Simulation summary

Compound & Symmetry & Case & lab value & Method & Remark & Bulk elastic modulus [GPa] \\
\hline
BaSnHfZrO$_6$ & R3m & - & - & MACE-MPA-0 (machine-learned potential) & - & 130 \\
In$_5$PAs$_4$ & R3m & - & - & PET-OMAD-S (machine-learned potential) & - & 55 \\
SrCa & Pm-3m & - & - & PET-OMat-S (machine-learned potential) & - & 13 \\
Ta$_4$CBr & P4mm & - & - & MACE-MPA-0 (machine-learned potential) & - & 117 \\
BaCo2ZrO6 & P4/mmm & - & - & SevenNet-0 (machine-learned potential) & - & 135 \\
wurtzite BAs & P63mc & - & BAs (zinc blende, F-43m): bulk modulus 148 GPa & MACE-MPA-0 (machine-learned potential) & - & 165 \\
ZrMoCSi & R3m & - & - & PET-MAD-S 1.6 (machine-learned potential) & - & 188 \\
PtPdGeSi & P2$_1$ & - & - & PET-OMat-S (machine-learned potential) & - & 95 \\
Ga$_3$InSb$_4$ & R3m & - & - & PBEsol & doubtful: the cell isn't fully relaxed & 44 \\
β-indium monoselenide & P6$_3$/mmc & - & InSe (3-layer polytype, R3m): bulk modulus 35 GPa (ultrasonic measurement) & revPBE+D3(BJ) & - & 30 \\
FeSi-type cobalt monosilicide & - & on the lattice of CoGe & unstrained CoSi (P213): bulk modulus 207 GPa & PBEsol & - & 109 \\
Zr$_2$SSe$_3$ & P3m1 & - & - & GFN1-xTB (tight binding) & doubtful: it relaxed to a cell whose proportions differ from the given one's by over 8% & 48 \\
rock-salt zirconium monoarsenide & - & - & - & PW91 & - & 123 \\
InY$_3$Al$_2$N$_6$ & P3m1 & - & - & SevenNet-0 (machine-learned potential) & - & 122 \\
SnSi$_{11}$ & P-4m2 & - & - & GFN1-xTB (tight binding) & - & 82 \\
B1 strontium oxide & - & - & bulk modulus 91 GPa & PBE+D3 & - & 89 \\
YCoGe$_5$ & P4/mmm & - & - & PET-OMat-S (machine-learned potential) & - & 82 \\
ZnWO$_3$ & C2/m & - & - & PBE & - & 156 \\
In$_4$AlP$_4$As & Imm2 & - & - & MACE-MPA-0 (machine-learned potential) & - & 70 \\
4H-Ge & P63/mmc & - & Ge (diamond structure, Fd-3m): bulk modulus 77 GPa (single crystal) & r²SCAN & - & 74 \\
Hg$_3$Se$_2$Te & P3m1 & - & - & Stillinger-Weber (force field) & - & 47 \\
MnPtGeSi & P21 & - & - & PET-OMat-S (machine-learned potential) & - & 125 \\
CoAgCu & P3m1 & - & - & EAM (force field) & - & 134 \\
WNbCrN$_3$ & R32 & - & - & SevenNet-l3i5 (machine-learned potential) & - & 263 \\